DFT results

C15 CaPt2 (space group Fd-3m) / RPBE / E_ad of O using RPBE: -0.54 eV / DFT-RPBE OH adsorption energy: -1.12 eV / RPBE adsorption energy of O relative to that of OH: 0.59 eV
monoclinic Na2WTe4O12 (space group C2/c) / r2SCAN+rVV10 / magnetic moment: 0.00 μ_B/atom
scheelite ZrGeO4 / PBE0 / magnetic moment: 0.00 μ_B/atom
monoclinic Pd6B (space group C2/c), F interstitial / DFT (r2SCAN) / binding energy E_b of one inserted F atom: -0.31 eV / excess volume of the cell with one added F atom over the pristine cell: 14.4 Å^3 / net cell magnetic moment change ΔM for one added F atom: 0.00 μB
cubic La4As3 (space group I-43d) / DFT (r2SCAN) / magnetic moment: 0.00 μ_B/atom
parascandolaite (KMgF3) / hybrid DFT (HSE06) / volume: 12.9 Å³ per atom [experiment: volume 12.70 Å³/atom (diffraction)]
monoclinic Zr8C2O (100) surface (space group C2/m) / r2SCAN+rVV10 / vacuum work function: 3.56 eV
monoclinic Fe6BP (space group C2) / DFT (r2SCAN) / K_0: 184 GPa